Computed values

| Formula | Symmetry | Case | Theory | Remark | Result | measured |
|---|---|---|---|---|---|---|
| cubic barium stannate | Pm-3m | Mg-on-Sn substitution, 1 in every 8 substituted | WC | doubtful: a missing or small moment may come from starting with too little spin, or none | net spin magnetization integrated over the cell 0.000 μ_B; maximum local spin moment 0.000 μ_B | - |
| RuAl12 intermetallic | Im-3 | (001) facet, 7.5 Å thick film | r²SCAN+rVV10 | - | specific surface energy 1.32 J/m² | - |
| SnPb4S4Se | C2 | - | optB88-vdW | doubtful: the cell's symmetry or starting geometry may have kept it from a lower structure | theoretical largest gap near EF 0.403 eV; theoretical occupied-unoccupied gap 0.403 eV | - |
| PtZrS3Te | P3m1 | - | rVV10 | - | ΔHf -1.00 eV atom⁻¹ | - |
| LiCrSe2 | R-3m | - | SevenNet-l3i5 (machine-learned potential) | without LO-TO splitting | ω_max(Γ) 268 cm⁻¹ | - |
| Ta2Nb5Rh | I4/mmm | neutral Ta vacancy, 32-atom cell, from the pure elements | r2SCAN | - | E_f 3.36 eV | - |
| CsNa2Bi intermetallic | P-3m1 | Se-on-Bi substitution, 1 in every 8 substituted | HSE06 | - | theoretical occupied-unoccupied gap 0.000 eV | - |
| Pt2TeSCl4 | P1 | - | vdW-DF2 | - | directional harmonic mean hole mass ⟨1/mh*⟩⁻¹ 1.283 m_e | - |
| Ga2SrB2O7 | Cmcm | neutral Ga vacancy defect, 48-atom host supercell | HSE06 | - | mean radial displacement of the defect's first coordination shell (positive outward) 0.177 Å; largest atomic shift in the host crystal 0.267 Å | - |
| MgZnSe2 (magnesium zinc selenide) | Pmn2_1 | (100) facet, 8.2 Å thick film | HSEsol | - | theoretical lowest direct band-gap energy E_dir 3.259 eV | - |
| Mg3Cd2HgTe6 | Cm | neutral Hg-on-Te antisite (site 5 of 6), 36-atom cell, from the pure elements | HSE06 | doubtful: it includes the strain energy of another functional's geometry | E_f 2.53 eV | - |
| Zr2NbTe6 (zirconium niobium telluride) | C2/m | free-standing 2D crystal, 2-layer slab | r2SCAN | - | N(E) within ~0.2 eV of EF 0.476 states/eV per atom | - |
| Mg3Zr | P4/mmm | neutral Mg interstitial, 32-atom cell, Zr-rich | PET-MAD-S 1.6 (machine-learned potential) | - | E_f 2.43 eV | - |
| Cd2ZnSSe2 | P3m1 | (11-20) surface, 4.1 Å film | HSE06 | - | ionisation energy 6.46 eV | - |
| ScAsS | P4/nmm | - | PET-OMat-S (machine-learned potential) | - | bulk modulus B 89 GPa | - |
| zirconium germanate | I4_1/amd | (110) facet, 4.7 Å thick film | PBEsol | - | ionisation energy 7.73 eV | - |
| Al4Ga2N5As | Cm | O-on-N substitution (site 2 of 5), 1 in every 10 substituted | MACE-MPA-0 (machine-learned potential) | - | energy of substitution -2.73 eV | - |
| rubidium hexachlorotellurate | I4/m | (101) facet, 5.9 Å thick film | r2SCAN | - | ionisation energy 6.31 eV | - |
| Pt9AlSn2 intermetallic | P4/mmm | neutral Al on the Sn site, 24-atom cell, chemical potentials of the pure elements | OFR2 | doubtful: it includes the strain energy of another functional's geometry | E_f -0.98 eV | - |
| Mg3AuAg2 | - | (101) film, about 9 Å thick ({310} on the underlying cubic axes) | TM | - | work function φ 3.71 eV | - |
| Bi5SbS2Te7 | Cm | free-standing 2D crystal, layer number N = 1 | vdW-DF2 | doubtful: it includes the strain energy of another functional's geometry | ΔHf -0.10 eV atom⁻¹ | - |
| Cr2HfVN4 (chromium hafnium vanadium nitride) | R3m | - | HSE06 | - | net magnetic moment μ 0.88 μB per atom | - |
| NbWRuCo5 intermetallic | Pmm2 | neutral W on the Nb site, 32-atom host supercell | HSE06 | - | N(E) within ~0.4 eV of EF 0.409 states/eV per atom | - |
| Zr2VCN2 | P3m1 | neutral C vacancy, 24-atom cell, from the pure elements | PBEsol | - | E_f 0.77 eV | - |
| Ga10Mg2B3N3P12 | Cm | well-separated dopants | PBEsol | doubtful | net spin magnetization integrated over the cell 0.365 μ_B; maximum local spin moment 0.031 μ_B | - |
| ScFe4P2 (scandium iron phosphide) | P4_2/mnm | (001) facet, 5.3 Å thick film | HSE06 | - | N(E) within ~0.2 eV of EF 0.351 states/eV per atom; degree of spin polarisation around EF -32.42 %; maximum local spin moment 2.959 μ_B | - |
| HfSn3S7Se | R3m | neutral S vacancy (site 1 of 3), 24-atom cell, from the pure elements | r²SCAN+D3(BJ)+SOC | doubtful: it includes the strain energy of another functional's geometry | E_f 1.97 eV | - |
| NbMo2 | I4/mmm | - | PBEsol | - | Debye characteristic temperature from elastic data 431.8 K | - |
| La5YAs6 (lanthanum yttrium arsenide) | C2/m | (010) facet, 12.8 Å thick film | r2SCAN | - | ionisation energy 3.33 eV | - |
| BaHgSnS4 | Ama2 | Nb substituting for Sn, 1 in 4 | r²SCAN+D3(BJ) | - | theoretical largest gap near EF 1.123 eV; theoretical occupied-unoccupied gap 0.245 eV | undoped BaHgSnS4 (Ama2): band gap = 2.77 eV (powder) |
| L12 Rh3Ti | - | Y-on-Ti substitution, 12.5% Y-doped | HSE06 | - | N(E) within ~0.4 eV of EF 0.606 states/eV per atom | - |
| Hf2Mn3Fe | - | (10-10) film, about 12 Å thick (on the ordered crystal's own axes), with Co for the outermost Mn | BLYP | - | net magnetic moment μ 0.55 μB per atom | - |